First-principles data

Within optB88-vdW, In2Zr3Lu (P-3m1) is found to have a volume of 23.2 Å³ per atom.

Within HSE06+D3, sulfur (Cmcm) (at 2 GPa) is found to have a volume of 22.1 Å³ per atom. Experimentally, S (Fddd) at ambient pressure has a volume of 25.52 Å³/atom (diffraction).

ordered In0.25Al0.75As0.5Sb0.5 (R3m) was studied in DFT-PBEsol, where its volume equals 27.2 Å³ per atom.

Within PET-OMat-S (machine-learned potential), Ti3Ni2In (P4/mmm) is found to have a volume of 15.5 Å³ per atom.

Within HISS, Nb2CN (I4_1/amd) is found to have a volume of 10.7 Å³ per atom.

Within DFT-PBEsol, ZrGe2O6 (P-31m) is found to have a volume of 10.5 Å³ per atom.

Sn8Mg (I4/mmm) was studied in N12, where its volume equals 25.4 Å³ per atom.

Co2CuAl (Fm-3m) was studied in DFT-PBEsol, where its volume equals 11.0 Å³ per atom.

Si2Ge3C (Imm2) was studied in MS-PBEl, where its volume equals 18.0 Å³ per atom.

ordered MgSn0.5Si0.5N2 (I-42m) (at 2 GPa) was studied in DFT-r2SCAN, where its volume equals 11.9 Å³ per atom.

GaAuYMg (F-43m) (-1% uniaxial strain along [110]) was studied in r2SCAN+SOC, where its volume equals 20.2 Å³ per atom.

calcium titanate-type magnesium aluminate (+1% uniaxial strain along [001]) was studied in DFT-PBEsol, where its volume equals 8.6 Å³ per atom. In the lab, unstrained MgAl2O4 (Fd-3m) shows a volume of 9.45 Å³/atom (diffraction).

HfTa2C3 (Immm) was studied in DFT-r2SCAN, where its volume equals 11.5 Å³ per atom.

Within DFT-r2SCAN, V3W2C5 (P-6m2) is found to have a volume of 9.7 Å³ per atom.

GeSi3 (I-42d) (+3% uniaxial strain along [100]) was studied in Tersoff (force field), where its volume equals 20.9 Å³ per atom.

lithium hydride (R3m) (-1.5% biaxial strain in the (0001) plane) was studied in DFT-HSE06, where its volume equals 7.8 Å³ per atom. When unstrained LiH (Fm-3m) is measured, the volume is 8.16 Å³/atom (diffraction).